{"formula": "ZrSe2", "case": "nanosheet", "xc": "GFN1-xTB (tight binding)", "remark": "without LO-TO splitting", "ω_max(Γ) [cm-1]": 208}
{"formula": "Au2MgInSn", "sg": "P-6m2", "xc": "MACE-MPA-0 (machine-learned potential)", "remark": "without LO-TO splitting", "ω_max(Γ) [cm-1]": 192}
{"formula": "B2 ZrRu", "sg": "Pm-3m", "xc": "DFT-PBE", "remark": "without LO-TO splitting", "ω_max(Γ) [cm-1]": 182}
{"formula": "Y3InC", "sg": "Pm-3m", "case": "+1.2% biaxial strain in the (110) plane", "xc": "DFT-r2SCAN", "remark": "without LO-TO splitting", "ω_max(Γ) [cm-1]": 347}
{"formula": "Fe3CoNi2", "sg": "P4/mmm, no. 123", "xc": "MEAM (force field)", "remark": "without LO-TO splitting", "ω_max(Γ) [cm-1]": 270}
{"formula": "antifluorite Rb2S", "sg": "Fm-3m", "case": "-3% biaxial strain in the (001) plane", "xc": "DFT-PBE", "remark": "without LO-TO splitting", "ω_max(Γ) [cm-1]": 152}
{"formula": "geversite (PtSb2)", "xc": "vdW-DF2", "remark": "without LO-TO splitting", "ω_max(Γ) [cm-1]": 169, "lab value": "highest zone-centre phonon 202 cm⁻¹ (single crystal, 295 K, far-infrared reflectivity)"}
{"formula": "YGaAlN3", "sg": "Imm2, no. 44", "case": "keeping the ScGaAlN3 lattice", "xc": "DFT-PBE", "remark": "without LO-TO splitting", "ω_max(Γ) [cm-1]": 683}
{"formula": "Zr2V2WMo", "sg": "C2/m, no. 12", "xc": "DFT-PBE", "remark": "without LO-TO splitting", "ω_max(Γ) [cm-1]": 312}
{"formula": "L12 LuAl3", "xc": "DFT-PBEsol", "remark": "without LO-TO splitting", "ω_max(Γ) [cm-1]": 287}
{"formula": "hexagonal InN", "case": "+3% biaxial strain parallel to (0001)", "xc": "DFT-PBEsol", "remark": "without LO-TO splitting", "ω_max(Γ) [cm-1]": 531, "lab value": "InN (F-43m): highest zone-centre phonon 457 cm⁻¹ (film, Raman scattering)"}
{"formula": "KAgBr2", "sg": "P-3m1, no. 164", "xc": "PET-MAD-S 1.6 (machine-learned potential)", "remark": "without LO-TO splitting", "ω_max(Γ) [cm-1]": 153}